Calculations on hafnium ditelluride in #164 with r²SCAN+rVV10 yield a volume per atom of 31 A^3/atom. Calculations on Nb6AlP in #200 with PBEsol yield a volume per atom of 16 A^3/atom. With PET-OMat-S (machine-learned potential), we obtain for LiLaSb2O7 in #119 a volume per atom of 14 A^3/atom. Calculations on a sheet of zirconium diselenide with LDA yield an IP of 5.7 eV. With PET-MAD-S 1.6+D3(BJ) (machine-learned potential), we obtain for YInGa4N6 in #8 (+3.6% biaxial strain in the (010) plane) an E_strained − E_unstrained of 29.36 meV per atom and a direction-averaged in-plane stress σ_ip (positive for tension) of 10.06 GPa. Calculations on L10 NiFe in #123 (+1% uniaxial strain along [100]) with PBE yield a net magnetization of 1.6 μB/atom. Measurements on unstrained NiFe (alloy, Fm-3m) find a saturation moment per atom of 1.64 μB (magnetic induction). Calculations on Zr3TiO8 in Pmm2 with SevenNet-0 (machine-learned potential) yield a ΔE_f of -3.2 eV/atom. Calculations on LaSO in Cmce (+0.75% uniaxial strain along [100]) with PBEsol (remark: doubtful) yield a harmonic average of the effective mass of holes over crystal directions of 0.855 mₑ.